DFT results

According to PBE+U, hexagonal Li<sub>2</sub>WNi<sub>3</sub>O<sub>8</sub> (space group P6<sub>3</sub>mc) has a unit-cell parameter a of 5.875 Å and a c-axis length of 9.616 Å.

According to r2SCAN, Sc3AlN4 (space group C2/m) (at 6 GPa) has a unit-cell parameter a of 10.22 Å, a b-axis lattice constant of 3.087 Å, a c-axis length of 5.366 Å, a mass density of 4.334 g/cm^3, an average nearest-neighbor distance ⟨d<sub>NN</sub>⟩ of 2.148 Å and a ⟨d<sub>NN</sub>⟩ (Al site, 6-fold coordination) of 2.122 Å.

At the PBE+D3(BJ) level, ZrTiS4 (space group P-3m1) shows a unit-cell parameter a of 3.509 Å, a c-axis length of 11.21 Å, a mass density of 3.713 g/cm^3 and an average nearest-neighbor distance ⟨d<sub>NN</sub>⟩ of 2.488 Å.

According to r2SCAN, tetragonal TiZrCN (space group P4/mmm) has a unit-cell parameter a of 3.206 Å, a c-axis length of 4.435 Å, a mass density of 6.016 g/cm^3, an average nearest-neighbor distance ⟨d<sub>NN</sub>⟩ of 2.218 Å, a minimum distance from N to its nearest neighbors of 2.218 Å and a longest N bond length in the first coordination shell of 2.267 Å.

At the PBE+D3(BJ) level, 1T'-TaTe2 (space group C2/m) (-4.5% uniaxial strain along [100]) shows a unit-cell parameter a of 13.84 Å, a b-axis lattice constant of 3.663 Å, a c-axis length of 9.275 Å, a mass density of 9.802 g/cm^3, an average nearest-neighbor distance ⟨d<sub>NN</sub>⟩ of 2.730 Å and a minimum distance from Ta to its nearest neighbors of 2.666 Å. When TaTe2 (C2/m) is measured, a = 14.76, b = 3.63, c = 9.32 Å (X-ray diffraction at room temperature, on the paper's own axes). When unstrained TaTe2 (C2/m) is measured, the density is 9.4 g/cm³.

According to rev-vdW-DF2, trigonal W<sub>2</sub>SSe<sub>3</sub> (space group P-3m1) (P-3m1 order with 20% unlike pairs) has a unit-cell parameter a of 3.268 Å, a c-axis length of 25.85 Å, a mass density of 8.845 g/cm^3 and an average nearest-neighbor distance ⟨d<sub>NN</sub>⟩ of 2.504 Å.

According to PBEsol, orthorhombic strontium zirconium trioxide (space group Pnma) (-1.5% uniaxial strain along [010]) has a unit-cell parameter a of 5.833 Å, a b-axis lattice constant of 8.040 Å, a c-axis length of 5.784 Å, a mass density of 5.555 g/cm^3, an average nearest-neighbor distance ⟨d<sub>NN</sub>⟩ of 2.163 Å and a minimum distance from Zr to its nearest neighbors of 2.070 Å. In the lab, SrZrO3 (Pnma) shows a = 4.088 Å (on the paper's own axes). In the lab, unstrained SrZrO3 (Pnma) shows a density of 5.48 g/cm³.

According to PBEsol, monoclinic hafnium titanate (HfTiO<sub>4</sub>) (space group P2<sub>1</sub>/m) (+3.6% uniaxial strain along [010]) has a unit-cell parameter a of 5.608 Å, a b-axis lattice constant of 3.459 Å, a c-axis length of 7.122 Å, a mass density of 7.480 g/cm^3, an average nearest-neighbor distance ⟨d<sub>NN</sub>⟩ of 1.957 Å and a minimum distance from Hf to its nearest neighbors of 2.037 Å. Experiment gives unstrained HfTiO4 (Pbcn) a density of 7.21 g/cm³.

According to PBEsol, NbVO4 (space group Pmn21) (+1.5% uniaxial strain along [010]) has a unit-cell parameter a of 2.974 Å, a b-axis lattice constant of 9.507 Å, a c-axis length of 4.631 Å, a mass density of 5.272 g/cm^3, an average nearest-neighbor distance ⟨d<sub>NN</sub>⟩ of 1.919 Å and a minimum distance from Nb to its nearest neighbors of 1.865 Å.

At the PBE level, Ta2PSbS2 (space group Cm) shows a unit-cell parameter a of 8.855 Å, a b-axis lattice constant of 3.300 Å, a c-axis length of 8.096 Å, a mass density of 8.194 g/cm^3, an average nearest-neighbor distance ⟨d<sub>NN</sub>⟩ of 2.517 Å and a lattice parameter β (conventional cell) of 97.57 °.

According to PBEsol, Na2CoNiO4 (space group P-3m1) (+1.6% biaxial strain in the (0001) plane) has a unit-cell parameter a of 2.961 Å, a c-axis length of 10.28 Å, a mass density of 4.843 g/cm^3, an average nearest-neighbor distance ⟨d<sub>NN</sub>⟩ of 2.055 Å, a minimum distance from O to its nearest neighbors of 1.946 Å and a longest O bond length in the first coordination shell of 1.968 Å.

According to PBEsol, trigonal HfZrNbN<sub>3</sub> (space group P3m1) (+4.5% uniaxial strain along [0001]) has a unit-cell parameter a of 3.118 Å, a c-axis length of 8.111 Å, a mass density of 9.836 g/cm^3, an average nearest-neighbor distance ⟨d<sub>NN</sub>⟩ of 2.234 Å, a minimum distance from N to its nearest neighbors of 2.223 Å and a longest N bond length in the first coordination shell of 2.304 Å.

According to PBE, Cs2PbSnBr6 (space group P4/mmm) has a unit-cell parameter a of 5.958 Å, a c-axis length of 11.91 Å, a mass density of 4.207 g/cm^3, an average nearest-neighbor distance ⟨d<sub>NN</sub>⟩ of 3.207 Å, a minimum distance from Sn to its nearest neighbors of 2.938 Å and a longest Sn bond length in the first coordination shell of 2.979 Å.

According to PBEsol, orthorhombic InGaAsSb (space group Pmm2) has a unit-cell parameter a of 4.287 Å, a b-axis lattice constant of 4.327 Å, a c-axis length of 6.124 Å, a mass density of 5.573 g/cm^3, an average nearest-neighbor distance ⟨d<sub>NN</sub>⟩ of 2.582 Å and a minimum distance from In to its nearest neighbors of 2.646 Å.

At the PBEsol level, half-Heusler LuNiSb (space group F-43m) shows a unit-cell parameter a of 6.176 Å, a mass density of 10.02 g/cm^3 and an average nearest-neighbor distance ⟨d<sub>NN</sub>⟩ of 2.674 Å. In the lab, it shows a = 6.219 Å (diffraction).

According to r2SCAN, orthorhombic TaVN<sub>2</sub> (space group Amm2) (+1.6% biaxial strain in the (001) plane) has a unit-cell parameter a of 2.910 Å, a b-axis lattice constant of 5.621 Å, a c-axis length of 9.791 Å, a mass density of 10.78 g/cm^3, an average nearest-neighbor distance ⟨d<sub>NN</sub>⟩ of 2.121 Å and a minimum distance from N to its nearest neighbors of 2.099 Å.

According to PBE+D3(BJ), cinnabar-type mercury monoxide (+0.75% uniaxial strain along [1-100]) has a unit-cell parameter a of 3.667 Å, a c-axis length of 8.796 Å, a mass density of 10.58 g/cm^3 and a mean lateral strain ε<sub>lat</sub> of -0.208 %. Experiment gives unstrained HgO (trigonal, P3121) a = 3.577, c = 8.681 Å and a density of 11.14 g/cm³.

According to r2SCAN, tetragonal LaBiAl<sub>2</sub>O<sub>6</sub> (space group I-42m) (+3.6% biaxial strain in the (001) plane) has a unit-cell parameter a of 5.517 Å, a c-axis length of 7.408 Å, a mass density of 7.333 g/cm^3, an average nearest-neighbor distance ⟨d<sub>NN</sub>⟩ of 2.027 Å, a minimum distance from O to its nearest neighbors of 1.852 Å and a longest O bond length in the first coordination shell of 1.973 Å.

At the PBE level, In2AsP (space group P-4m2) shows a unit-cell parameter a of 4.294 Å, a c-axis length of 6.076 Å, a mass density of 4.973 g/cm^3, an average nearest-neighbor distance ⟨d<sub>NN</sub>⟩ of 2.615 Å, a minimum distance from P to its nearest neighbors of 2.600 Å and a longest P bond length in the first coordination shell of 2.600 Å.

According to PBEsol, TiSO5 (space group Pnma) (at 3 GPa) has a unit-cell parameter a of 11.04 Å, a b-axis lattice constant of 5.200 Å, a c-axis length of 6.512 Å, a mass density of 2.842 g/cm^3, an average nearest-neighbor distance ⟨d<sub>NN</sub>⟩ of 1.555 Å and a minimum distance from Ti to its nearest neighbors of 1.774 Å. In the lab, TiSO5 (orthorhombic, Pmn21) at ambient pressure shows a density of 2.96 g/cm³. In the lab, TiSO5 (Pnma) shows a = 10.953, b = 5.152, c = 6.426 Å (298 K, diffraction, on the paper's own axes).

At the PBE level, rhombohedral Sc<sub>3</sub>InAlN<sub>5</sub> (space group R3m) shows a unit-cell parameter a of 3.178 Å, a c-axis length of 38.51 Å, a mass density of 5.127 g/cm^3, an average nearest-neighbor distance ⟨d<sub>NN</sub>⟩ of 2.220 Å, a minimum distance from Sc to its nearest neighbors of 2.228 Å and a longest Sc bond length in the first coordination shell of 2.256 Å.

At the r2SCAN level, monoclinic TaWN<sub>2</sub> (space group Cm) (-1.6% biaxial strain in the (001) plane) shows a unit-cell parameter a of 16.62 Å, a b-axis lattice constant of 3.060 Å, a c-axis length of 5.670 Å, a mass density of 13.57 g/cm^3, an average nearest-neighbor distance ⟨d<sub>NN</sub>⟩ of 2.006 Å and a minimum distance from Ta to its nearest neighbors of 1.986 Å.

At the PBE level, WV3O8 (space group Pmmm) shows a unit-cell parameter a of 2.865 Å, a b-axis lattice constant of 6.574 Å, a c-axis length of 6.666 Å, a mass density of 6.146 g/cm^3 and an average nearest-neighbor distance ⟨d<sub>NN</sub>⟩ of 1.945 Å.

At the PBEsol level, LiCoOSe (space group R3m) (at 4.5 GPa) shows a unit-cell parameter a of 3.110 Å, a c-axis length of 16.44 Å, a mass density of 5.816 g/cm^3, an average nearest-neighbor distance ⟨d<sub>NN</sub>⟩ of 2.059 Å, a minimum distance from Co to its nearest neighbors of 2.108 Å and a longest Co bond length in the first coordination shell of 2.225 Å.

At the PBE+U level, tetragonal BaCo<sub>2</sub>F<sub>8</sub> (space group I4/mmm) shows a unit-cell parameter a of 7.195 Å and a c-axis length of 10.73 Å.

At the PBE level, tetragonal Rb<sub>2</sub>Mg<sub>2</sub>SbBi (space group P4mm) (+2% uniaxial strain along [001]) shows a unit-cell parameter a of 4.946 Å, a c-axis length of 8.911 Å, a mass density of 4.192 g/cm^3, an average nearest-neighbor distance ⟨d<sub>NN</sub>⟩ of 3.245 Å, a minimum distance from Sb to its nearest neighbors of 2.974 Å and a longest Sb bond length in the first coordination shell of 2.974 Å.

At the rev-vdW-DF2 level, hexagonal Ge2Sb2Te5 (space group P-3m1) (-1% biaxial strain in the (0001) plane) shows a unit-cell parameter a of 4.226 Å, a c-axis length of 17.33 Å, a mass density of 6.360 g/cm^3, an average nearest-neighbor distance ⟨d<sub>NN</sub>⟩ of 2.981 Å, a minimum distance from Sb to its nearest neighbors of 2.995 Å and a longest Sb bond length in the first coordination shell of 3.186 Å. Experimentally, unstrained Ge2Sb2Te5 (stable trigonal, P-3m1) has a = 4.2, c = 17.2 Å (electron diffraction). Experimentally, unstrained Ge2Sb2Te5 (trigonal, P-3m1) has a density of 6.35 g/cm³ (single crystal, X-ray density).

According to rev-vdW-DF2, trigonal Ge<sub>2</sub>SbGaTe<sub>5</sub> (space group P3m1) (+1% biaxial strain in the (0001) plane) has a unit-cell parameter a of 4.242 Å, a c-axis length of 16.53 Å, a mass density of 6.283 g/cm^3, an average nearest-neighbor distance ⟨d<sub>NN</sub>⟩ of 2.940 Å, a minimum distance from Ge to its nearest neighbors of 2.947 Å and a longest Ge bond length in the first coordination shell of 3.006 Å.

At the PBEsol level, hexagonal La2O3 (space group P-3m1) shows a unit-cell parameter a of 3.905 Å, a c-axis length of 6.036 Å, a mass density of 6.789 g/cm^3, an average nearest-neighbor distance ⟨d<sub>NN</sub>⟩ of 2.418 Å and a smallest separation between any lanthanum atom and another atom of 2.348 Å. Experimentally, it has a = 3.937, c = 6.13 Å (hexagonal) and a density of 6500 kg/m³.

According to r2SCAN, orthorhombic CsO<sub>3</sub>Cl (space group Pnma) has a unit-cell parameter a of 14.02 Å, a b-axis lattice constant of 6.016 Å, a c-axis length of 5.194 Å, a mass density of 3.281 g/cm^3, an average nearest-neighbor distance ⟨d<sub>NN</sub>⟩ of 1.820 Å and a minimum distance from Cs to its nearest neighbors of 3.142 Å. When CsO3Cl (R3m) is measured, the density is 3.57 g/cm³.

According to PBE, tetragonal FeGa<sub>2</sub>Te<sub>4</sub> (space group P-42m) has a unit-cell parameter a of 5.974 Å, a c-axis length of 6.095 Å, a mass density of 5.386 g/cm^3 and an average nearest-neighbor distance ⟨d<sub>NN</sub>⟩ of 2.623 Å.

At the PBEsol level, MoCrSi2 (space group P21) (-0.8% biaxial strain in the (001) plane) shows a unit-cell parameter a of 4.664 Å, a b-axis lattice constant of 4.684 Å, a c-axis length of 4.733 Å, a mass density of 6.556 g/cm^3, an average nearest-neighbor distance ⟨d<sub>NN</sub>⟩ of 2.357 Å and a minimum distance from Si to its nearest neighbors of 2.311 Å.